Relaxed structures from a DFT study of B on As's site in AlAs (F-43m); neutral

They can include metastable forms, forms that only their symmetry keeps from distorting, and reference structures, such as a clean host or a free molecule. Many lattices were held, and may come from another functional.

A supercell with the defect (32 Al, 31 As and 1 B atoms, net moment 2 μB), relaxed in r2SCAN:
64
Lattice="0 11.3537 0 -11.3537 0 0 0 0 11.3537" pbc="T T T"
Al -2.828 2.837 0.004
Al -11.346 5.65 0.008
Al -5.699 5.658 0.004
Al -8.523 8.538 0.008
Al -2.816 8.53 0.004
Al -5.687 11.351 0.003
Al -11.204 0.196 0.15
Al -8.665 2.639 0.15
B -9.935 1.417 1.419
As -4.258 1.417 1.419
As -7.139 4.207 1.403
As -1.377 4.207 1.436
As -9.934 7.094 1.419
As -4.258 7.094 1.419
As -7.139 9.981 1.435
As -1.376 9.981 1.403
Al -8.665 0.196 2.688
Al -11.204 2.639 2.688
Al -5.687 2.837 2.835
Al -8.523 5.65 2.831
Al -2.816 5.658 2.834
Al -11.346 8.538 2.831
Al -5.7 8.53 2.834
Al -2.828 11.351 2.835
As -7.122 1.416 4.232
As -1.394 1.419 4.232
As -9.951 4.207 4.215
As -7.105 7.089 4.249
As -1.41 7.099 4.249
As -9.918 9.982 4.214
As -4.255 4.256 4.253
As -4.261 9.932 4.253
Al -8.519 2.837 5.666
Al -2.824 2.835 5.662
Al -11.349 5.657 5.654
Al -5.68 5.674 5.674
Al -8.52 8.531 5.654
Al -2.836 8.513 5.674
Al -11.35 11.351 5.666
Al -5.692 11.352 5.662
As -9.934 1.417 7.096
As -4.258 1.417 7.096
As -7.1 4.256 7.099
As -1.415 4.256 7.093
As -9.934 7.094 7.096
As -4.258 7.094 7.096
As -7.1 9.932 7.093
As -1.415 9.932 7.099
Al -11.35 2.837 8.526
Al -5.692 2.835 8.53
Al -8.519 5.657 8.538
Al -2.835 5.674 8.518
Al -11.349 8.531 8.538
Al -5.68 8.513 8.518
Al -8.519 11.351 8.526
Al -2.823 11.352 8.53
As -4.261 4.256 9.939
As -7.105 7.099 9.943
As -1.41 7.089 9.943
As -4.255 9.932 9.939
As -7.121 1.419 9.96
As -1.394 1.416 9.96
As -9.918 4.207 9.977
As -9.951 9.982 9.978

A supercell with the defect (108 Al, 107 As and 1 B atoms, net moment 2 μB), relaxed in r2SCAN:
216
Lattice="0 17.0306 0 -17.0306 0 0 0 0 17.0306" pbc="T T T"
Al -5.675 0.005 0.006
Al -8.521 2.839 -0.001
Al -2.823 2.835 0.004
Al -5.673 5.672 0.002
Al -14.192 8.51 -0.001
Al -8.517 8.513 0.001
Al -2.83 8.509 0.003
Al -17.025 11.356 0.006
Al -11.359 11.358 0.002
Al -5.669 11.361 0.005
Al -14.196 14.208 0.004
Al -8.522 14.2 0.003
Al -2.816 14.214 0.01
Al -14.337 2.691 0.146
Al -16.887 0.145 0.207
As -9.944 1.423 1.416
As -4.249 1.415 1.424
B -15.563 1.468 1.371
As -12.797 4.233 1.389
As -1.359 4.198 1.424
As -7.096 4.254 1.419
As -15.608 7.086 1.416
As -9.942 7.088 1.413
As -4.236 7.073 1.421
As -12.776 9.934 1.419
As -7.094 9.936 1.42
As -1.417 9.933 1.421
As -15.616 12.781 1.424
As -9.957 12.795 1.421
As -4.246 12.785 1.421
As -7.098 15.614 1.421
As -1.387 15.644 1.422
As -12.833 15.672 1.424
Al -14.399 0.145 2.695
Al -16.887 2.63 2.694
Al -8.522 0.008 2.83
Al -11.379 2.845 2.824
Al -5.675 2.832 2.833
Al -2.802 5.638 2.836
Al -14.185 5.651 2.824
Al -8.522 5.672 2.833
Al -17.023 8.509 2.83
Al -11.359 8.509 2.833
Al -5.669 8.504 2.837
Al -14.198 11.355 2.833
Al -8.527 11.362 2.837
Al -2.837 11.353 2.839
Al -11.393 14.229 2.836
Al -5.678 14.194 2.839
Al -0.01 14.198 2.849
Al -2.833 17.02 2.849
As -12.833 1.415 4.197
As -1.387 1.417 4.226
As -15.616 4.197 4.197
As -1.41 7.085 4.249
As -15.614 15.644 4.225
As -9.945 15.62 4.249
As -7.098 1.417 4.255
As -4.249 4.247 4.251
As -9.943 4.253 4.251
As -12.778 7.087 4.251
As -7.097 7.09 4.253
As -15.613 9.933 4.255
As -9.941 9.934 4.253
As -4.257 9.929 4.256
As -12.783 12.781 4.251
As -7.102 12.774 4.256
As -1.424 12.768 4.263
As -4.263 15.606 4.263
Al -11.393 0.002 5.641
Al -17.028 5.637 5.64
Al -5.678 0 5.676
Al -14.196 2.835 5.661
Al -8.521 2.836 5.669
Al -2.816 2.828 5.655
Al -11.357 5.673 5.671
Al -5.673 5.67 5.671
Al -14.195 8.509 5.668
Al -8.517 8.514 5.672
Al -2.834 8.507 5.672
Al -11.361 11.358 5.671
Al -5.679 11.351 5.675
Al 0 11.353 5.675
Al -14.202 14.215 5.655
Al -8.524 14.196 5.672
Al -2.842 14.188 5.681
Al -0.011 17.02 5.671
As -15.616 1.415 7.088
As -9.957 1.417 7.074
As -4.246 1.417 7.084
As -1.413 4.247 7.088
As -12.777 4.254 7.09
As -7.095 4.252 7.09
As -15.613 7.073 7.074
As -9.936 7.094 7.092
As -4.255 7.09 7.093
As -12.779 9.935 7.09
As -7.098 9.932 7.094
As -1.418 9.929 7.095
As -15.613 12.785 7.084
As -9.941 12.776 7.093
As -4.262 12.769 7.1
As -12.783 15.618 7.088
As -7.102 15.613 7.095
As -1.424 15.606 7.101
Al -14.198 0.005 8.514
Al -8.527 0.001 8.507
Al -2.837 0 8.516
Al -17.025 2.832 8.514
Al -11.359 2.836 8.511
Al -5.669 2.834 8.508
Al -14.194 5.671 8.511
Al -8.514 5.674 8.511
Al -2.832 5.67 8.511
Al -11.357 8.517 8.511
Al -5.675 8.513 8.513
Al 0.001 8.504 8.507
Al -14.197 11.361 8.508
Al -8.518 11.356 8.513
Al -2.837 11.351 8.518
Al -11.361 14.198 8.511
Al -5.679 14.194 8.518
Al 0 14.194 8.516
As -12.776 1.42 9.935
As -7.094 1.419 9.933
As -1.417 1.417 9.936
As -15.611 4.254 9.935
As -9.934 4.256 9.93
As -4.252 4.252 9.934
As -12.775 7.097 9.93
As -7.094 7.094 9.933
As -1.415 7.09 9.935
As -15.612 9.936 9.933
As -9.937 9.937 9.933
As -4.256 9.932 9.937
As -12.779 12.779 9.934
As -7.098 12.775 9.937
As -1.417 12.774 9.94
As -15.613 15.614 9.936
As -9.941 15.616 9.935
As -4.257 15.613 9.94
Al -17.022 0.008 11.36
Al -11.359 0.006 11.36
Al -5.669 0.001 11.365
Al -14.192 2.839 11.359
Al -8.517 2.837 11.356
Al -2.83 2.836 11.36
Al -17.025 5.672 11.36
Al -11.353 5.678 11.35
Al -5.672 5.674 11.352
Al -14.193 8.513 11.356
Al -8.513 8.517 11.352
Al -2.833 8.514 11.355
Al -11.357 11.358 11.352
Al -5.675 11.356 11.356
Al 0.001 11.362 11.365
Al -14.195 14.201 11.36
Al -8.517 14.197 11.355
Al -2.834 14.197 11.362
As -15.608 1.423 12.783
As -9.942 1.425 12.781
As -4.236 1.418 12.796
As -12.769 4.261 12.77
As -7.091 4.256 12.773
As -1.413 4.253 12.781
As -15.605 7.088 12.781
As -9.932 7.099 12.77
As -4.254 7.094 12.775
As -12.775 9.939 12.773
As -7.094 9.937 12.775
As -1.415 9.934 12.779
As -15.613 12.795 12.796
As -9.936 12.777 12.775
As -4.255 12.776 12.779
As -12.778 15.618 12.782
As -7.097 15.616 12.779
As -1.411 15.62 12.784
Al -14.185 0.014 14.217
Al -8.522 0.006 14.197
Al -2.802 0.003 14.231
Al -17.016 2.845 14.217
Al -11.369 2.843 14.207
Al -5.673 2.836 14.198
Al -14.188 5.661 14.207
Al -8.512 5.678 14.191
Al -2.833 5.673 14.196
Al -17.025 8.509 14.197
Al -11.353 8.519 14.191
Al -5.672 8.517 14.195
Al -14.194 11.358 14.198
Al -8.514 11.358 14.195
Al -2.832 11.358 14.199
Al -17.028 14.229 14.232
Al -11.358 14.198 14.196
Al -5.673 14.198 14.199
As -12.797 1.45 15.635
As -7.096 1.42 15.615
As -15.581 4.233 15.636
As -9.932 4.261 15.608
As -4.252 4.254 15.616
As -12.769 7.099 15.608
As -7.091 7.097 15.614
As -1.413 7.087 15.617
As -15.611 9.934 15.615
As -9.934 9.94 15.614
As -4.252 9.935 15.617
As -12.777 12.779 15.616
As -7.095 12.779 15.617
As -1.413 12.781 15.622
As -9.943 15.618 15.617
As -4.249 15.618 15.622
As -1.359 1.415 15.671
As -15.616 15.673 15.672
Al -11.379 0.015 17.024
Al -17.016 5.652 17.024
Al -11.369 5.662 17.026

A supercell with the defect (32 Al, 31 As and 1 B atoms, net moment 2 μB), relaxed in HSE06 with r2SCAN's correction to the forces for the k-mesh:
64
Lattice="0 11.3524 0 -11.3524 0 0 0 0 11.3524" pbc="T T T"
Al -5.686 0.005 0
Al -2.829 2.84 0.003
Al -11.343 5.657 0.002
Al -5.693 5.663 -0.001
Al -8.52 8.532 0.005
Al -2.818 8.531 0
Al -11.219 0.161 0.148
Al -8.648 2.671 0.136
B -9.923 1.439 1.408
As -4.259 1.418 1.42
As -7.133 4.215 1.402
As -1.376 4.209 1.429
As -9.934 7.092 1.419
As -4.257 7.095 1.42
As -7.139 9.979 1.428
As -1.384 9.972 1.414
Al -8.66 0.162 2.704
Al -11.219 2.663 2.703
Al -2.833 0.001 2.837
Al -5.686 2.842 2.831
Al -8.517 5.657 2.829
Al -2.818 5.658 2.834
Al -11.347 8.528 2.833
Al -5.699 8.532 2.835
As -7.13 1.419 4.224
As -1.396 1.418 4.233
As -9.944 4.208 4.214
As -7.104 7.09 4.25
As -9.928 9.972 4.221
As -4.257 4.254 4.253
As -1.414 7.094 4.253
As -4.263 9.932 4.255
Al -5.694 0.002 5.66
Al 0.001 0.002 5.67
Al -8.518 2.84 5.667
Al -2.824 2.841 5.662
Al -11.349 5.657 5.656
Al -5.677 5.679 5.671
Al -8.515 8.531 5.656
Al -2.837 8.515 5.675
As -9.934 1.418 7.097
As -4.257 1.418 7.095
As -7.099 4.257 7.095
As -1.415 4.253 7.095
As -9.934 7.095 7.095
As -4.258 7.093 7.096
As -7.102 9.934 7.095
As -1.417 9.932 7.1
Al -8.515 0.005 8.525
Al -2.822 0.002 8.532
Al -11.345 2.842 8.525
Al -5.688 2.842 8.526
Al -8.514 5.663 8.532
Al -2.833 5.679 8.515
Al -11.349 8.532 8.537
Al -5.676 8.518 8.514
As -4.257 4.257 9.936
As -7.102 7.1 9.94
As -1.411 7.09 9.942
As -4.256 9.934 9.939
As -7.12 1.425 9.958
As -1.386 1.418 9.968
As -9.916 4.214 9.972
As -9.944 9.98 9.978

A supercell with the defect (32 Al, 31 As and 1 B atoms, net moment 2 μB), relaxed in PBEsol with r2SCAN's correction to the forces for the k-mesh:
64
Lattice="0 11.3638 0 -11.3638 0 0 0 0 11.3638" pbc="T T T"
Al -2.819 2.838 0.004
Al -5.71 5.657 0.013
Al -0.001 5.66 0.007
Al -2.819 8.543 0.011
Al -8.531 8.553 0.008
Al -5.701 11.36 0.009
Al -11.167 0.219 0.169
Al -8.724 2.624 0.201
B -9.965 1.395 1.443
As -4.26 1.421 1.421
As -7.156 4.204 1.403
As -1.381 4.22 1.444
As -9.943 7.103 1.42
As -4.263 7.1 1.42
As -7.142 9.985 1.45
As -1.366 9.999 1.387
Al -8.692 0.219 2.645
Al -11.161 2.665 2.638
Al -2.811 0.007 2.835
Al -5.701 2.835 2.844
Al -8.53 5.66 2.842
Al -2.82 5.667 2.833
Al -5.697 8.543 2.835
Al -11.355 8.556 2.832
As -7.135 1.397 4.23
As -1.368 1.453 4.209
As -9.967 4.22 4.221
As -9.91 9.999 4.207
As -4.259 4.26 4.258
As -7.105 7.102 4.257
As -1.409 7.109 4.25
As -4.254 9.95 4.253
Al -11.358 0.007 5.652
Al -5.695 0.005 5.665
Al -8.527 2.838 5.66
Al -2.821 2.832 5.662
Al -11.356 5.667 5.661
Al -5.687 5.678 5.683
Al -8.534 8.543 5.66
Al -2.836 8.526 5.677
As -9.944 1.421 7.101
As -4.263 1.421 7.104
As -7.11 4.256 7.108
As -1.416 4.26 7.099
As -9.943 7.1 7.104
As -4.26 7.103 7.101
As -7.105 9.944 7.101
As -1.412 9.95 7.095
Al -2.824 0.005 8.536
Al -5.706 2.83 8.547
Al -0.003 2.835 8.542
Al -2.842 5.678 8.528
Al -11.358 8.543 8.538
Al -5.689 8.521 8.529
Al -8.532 11.36 8.542
Al -8.536 5.657 8.551
As -1.416 7.102 9.946
As -4.26 9.944 9.946
As -7.15 1.43 9.991
As -1.389 1.397 9.976
As -9.926 4.204 9.998
As -4.267 4.256 9.951
As -7.113 7.101 9.955
As -9.972 9.985 9.983
